Task: estimate the GGA-PBEsol result for wurtzite GaN [P63mc] (+2% biaxial strain in the (11-20) plane).
Answer: atomic volume 12 Å³/atom
When unstrained GaN (P63mc) is measured, the volume is 11.52 Å³/atom (diffraction).

Task: estimate the SG4 result for NaRbS4Sb2 [C2].
Answer: harmonic average of the effective mass of holes over crystal directions 0.806 m_0

Q: What does GGA-PBEsol give for Ag2Al [Cmc21]?
A: The lowest optical phonon frequency at Γ (imaginary shown as negative) is 66.36 cm^-1.

Q: What does GGA-PBEsol give for Au2ZnSiO4 [I-4] (on the lattice of Ag2ZnSiO4)?
A: The lowest optical phonon frequency at Γ (imaginary shown as negative) is -112.8 cm^-1.

Task: estimate the GGA-PBEsol result for Ruddlesden-Popper Ba2O4Zr (under biaxial strain of -3% in the (001) plane).
Answer: computed smallest direct gap 3.441 eV

Q: What does PET-MAD-S 1.6 (machine-learned potential) give for NbPt2Ru [P4/mmm]?
A: The lowest optical phonon frequency at Γ (imaginary shown as negative) is 99.09 cm^-1.

Q: What does HSE06 hybrid DFT give for Ca2Se3 [I41md]?
A: The computed smallest direct gap is 0.866 eV.

Q: What does r2SCAN meta-GGA give for Al2GaPt9 [P-3m1]?
A: The density of electronic states g(E) within roughly 0.4 eV on either side of the Fermi level is 0.575 states/eV per atom.